Simulation summary

Crystal	Space group	Case	Method	Volume [Å3/atom]	measured
BaYGaO₄	Pnma, No. 62	spin polarisation off	r2SCAN+U	13.5	-
MnFe₅B₃	Amm2, No. 38	-	r2SCAN meta-GGA	9.4	-
GeSb₂O₇	P-4m2, No. 115	-	r2SCAN+rVV10	11.4	-
HfZrSn₂O₆	P2₁/c, No. 14	-	r2SCAN+rVV10	13.8	-
HfCu₂	P6₃/mmc, No. 194	spin polarisation off	r2SCAN meta-GGA	14.5	-
2H-BaMnO₃	P6₃/mmc, No. 194	-	r2SCAN meta-GGA	13.6	volume 13.54 Å³/atom (diffraction)
α-NaMnO2	C2/m	-	r2SCAN+U	10.8	volume 10.70 Å³/atom (diffraction)
TiSn₃Sb₅	P-62m, No. 189	-	r2SCAN+rVV10	26.2	-
Zn₂In₂Se₅	C2, No. 5	-	r2SCAN+rVV10	25.8	-
CaTiO₃	R3c, No. 161	-	r2SCAN meta-GGA	11.3	CaTiO3 (Pnma): volume 11.17 Å³/atom (298 K, diffraction)
GeW₂O₇	P4/nmm, No. 129	-	r2SCAN+U+rVV10	16.6	-
CoTiW₂S₆	P6₃/mcm, No. 193	-	r2SCAN+rVV10	16.3	-
NaV₃O₈	P2₁/m, No. 11	-	r2SCAN+rVV10	12.1	-
ZrAu₂AsP	Pm, No. 6	-	r2SCAN+rVV10	19.4	-
Ba3Zn3Bi4	Cm	-	r2SCAN meta-GGA	34.0	-
Mg₂ZrO₄	R-3m, No. 166	-	r2SCAN meta-GGA	11.3	-
In₃Ti₂N₅	P1, No. 1	-	r2SCAN meta-GGA	13.9	-
ZrCo3	R-3m	-	r2SCAN meta-GGA	13.3	-
BaY₂Mg₂C₃	P-1, No. 2	-	r2SCAN meta-GGA	23.1	-
Cs2BaI4	I-42d	-	r2SCAN meta-GGA	48.7	-
Re₂Si₃	I4/mmm, No. 139	-	r2SCAN meta-GGA	12.9	-
NbCu₄	Pmma, No. 51	-	r2SCAN meta-GGA	12.7	-
diamond-cubic Ge	-	-	r2SCAN meta-GGA	22.8	volume 22.64 Å³/atom (298 K, diffraction)
BaHfN₂	P4/nmm, No. 129	-	r2SCAN meta-GGA	17.9	-